KRe3O2N4 [Amm2] was studied in HSE, where its calculated band gap equals 1.1 eV.
KMn4AsTe3 [Amm2] was studied in HSE, where its calculated band gap equals 2.0 eV.
Within r²SCAN, Al2CrSe4 [P42/mnm] is found to have a calculated band gap of 1.9 eV.
Tl2GeS3 [P-1] was studied in DD-RSH-CAM with spin-orbit coupling, where its calculated band gap equals 2.4 eV. In experiments on it, the band gap is 2.3 eV.
TiFeCo2 [P4/mmm] was studied in r²SCAN, where its calculated band gap equals 0.0 eV.
Within GW (G0W0 from r2SCAN), Rb(ClO4)Ne [F-43m] (start: r²SCAN) is found to have a calculated band gap of 10.0 eV.
Within HSE, Li6Zn3P4S16 [P1] is found to have a calculated band gap of 3.8 eV.
Within HSE, RbCd2Zn2Sb3 [P4mm] is found to have a calculated band gap of 0.0 eV.
LaI2Br [P-1] (no spin) was studied in r2SCAN+rVV10, where its calculated band gap equals 2.8 eV.
Within r²SCAN, IrTaTe [F-43m] is found to have a calculated band gap of 0.0 eV.
Within HSE, Lu2ZnZrO6 [Cmc2_1] is found to have a calculated band gap of 5.3 eV.
Within r²SCAN, CeAs5 [P2_1/m] is found to have a calculated band gap of 0.0 eV.
Within r2SCAN+rVV10, CdMnIn4S8 [R3m] is found to have a calculated band gap of 0.2 eV.
Within r²SCAN, MoCrB4 [R3m] is found to have a calculated band gap of 0.0 eV.
HfPt5As [P4/mmm] was studied in r²SCAN, where its calculated band gap equals 0.0 eV.
Within HSE, LiB4F13 [P1] is found to have a calculated band gap of 11.2 eV.
Within DD-r2SCANH with spin-orbit coupling, YZn3N3 [P6_3/mmc] is found to have a calculated band gap of 1.8 eV.
Within HSE, BePdF6 [P-1] is found to have a calculated band gap of 3.5 eV.
Within r²SCAN, UO2 [Immm] is found to have a calculated band gap of 0.2 eV. Experimentally, UO2 (fluorite (cubic), Fm-3m) has a band gap of 2.1 eV (single crystal, spectroscopic ellipsometry).
Within r²SCAN, TiMn2Si6 [C222] is found to have a calculated band gap of 0.2 eV.
IrZnGa2 [P4_2/mnm] was studied in HSE, where its calculated band gap equals 0.0 eV.
LiBC2O6 [C2] was studied in HSE, where its calculated band gap equals 7.9 eV.
Within HSE, RbAu2Br6Cl [Cc] is found to have a calculated band gap of 1.6 eV.
Within HSE, CdSi2As2 [P1] is found to have a calculated band gap of 1.5 eV.
Within GW (G0W0 from HSE06), KN(NH2) [C2/m] (start: HSE06) is found to have a calculated band gap of 6.0 eV.
ordered ZrI0.5Br1.5 [Pmn2_1] was studied in r2SCAN+rVV10, where its calculated band gap equals 0.4 eV.
Within G0W0 with spin-orbit coupling, Hg3Te2Se [C2] is found to have a calculated band gap of 1.0 eV.
YPtBi [F-43m] was studied in GGA-PBE, where its calculated band gap equals 0.0 eV.
Within GGA-PBE, NiZrTa2O8 [P2] is found to have a calculated band gap of 1.5 eV.
Within HSE, LiBe2AlO4 [I-4] is found to have a calculated band gap of 7.8 eV.
Cs3(OH)3·2H2O [Amm2] was studied in HSE, where its calculated band gap equals 5.8 eV.
Within HSE, Cs2KTlBr6 [Fm-3m] is found to have a calculated band gap of 2.6 eV.